Computed values

r²SCAN predicts that Zn4MnTe4Se (I-4) has a formation energy of -0.61 eV atom⁻¹.
r²SCAN gives Mo4O11Sr4 (P4/mmm) a formation energy of -2.49 eV atom⁻¹.
r²SCAN+rVV10 gives BaOSZn (Cmcm) a formation energy of -2.10 eV atom⁻¹.
r²SCAN gives Ga2O3 (Cc) a formation energy of -1.92 eV atom⁻¹. When Ga2O3 (C2/m) is measured, the formation enthalpy is -1089 kJ/mol (298.15 K).
r²SCAN+U predicts that Ca3MgMnO6 (R-3c) has a formation energy of -2.93 eV atom⁻¹.
r²SCAN predicts that GeO6Rb2Te (Imma) has a formation energy of -1.46 eV atom⁻¹.
r²SCAN predicts that CaO6RhSr3 (R-3c) has a formation energy of -2.59 eV atom⁻¹.
HSE06 predicts that rhombohedral LaFeO3 (R-3c) has a formation energy of -2.73 eV atom⁻¹. Experimentally, LaFeO3 (Pnma) has a formation enthalpy of -1351 kJ/mol (compiled experimental thermochemistry).
r²SCAN gives CoO5RuSr (C2/c) a formation energy of -1.74 eV atom⁻¹.
r²SCAN predicts that Co7Fe3 (C2/m) has a formation energy of -0.12 eV atom⁻¹.
r²SCAN+rVV10 predicts that AgF6Ta (P42/mcm) has a formation energy of -2.97 eV atom⁻¹.
r²SCAN+rVV10 predicts that AsBeNa (P63/mmc) has a formation energy of -0.53 eV atom⁻¹.
r²SCAN gives GaHoO3 (Pnma) a formation energy of -3.04 eV atom⁻¹.
r²SCAN predicts that Co3NW3 (Fd-3m) has a formation energy of -0.06 eV atom⁻¹.
r²SCAN predicts that GeO6SrTe (P312) has a formation energy of -1.97 eV atom⁻¹.
r²SCAN+rVV10 gives SrLaZnRuO6 (Pc) a formation energy of -2.45 eV atom⁻¹.
r²SCAN+U predicts that Ba2Co4La2O11 (Pmmm) has a formation energy of -2.30 eV atom⁻¹.
r²SCAN gives Fe17Ni12 (I-43m) a formation energy of -0.01 eV atom⁻¹.
HSE06 predicts that KInTe2 (I4/mcm) has a formation energy of -0.84 eV atom⁻¹.
r²SCAN gives orthorhombic antiperovskite OSiSr3 a formation energy of -1.49 eV atom⁻¹.
r²SCAN predicts that DyPd15Sn4 (P4/mmm) has a formation energy of -0.58 eV atom⁻¹.
r²SCAN predicts that ScGaO3 (P63cm) has a formation energy of -2.97 eV atom⁻¹.
r²SCAN predicts that Nb2Se2S (P21/m) has a formation energy of -1.10 eV atom⁻¹.
r²SCAN predicts that tetragonal C2La has a formation energy of -0.32 eV atom⁻¹. Experiment gives it a formation enthalpy of -17 kcal/mol (298 K).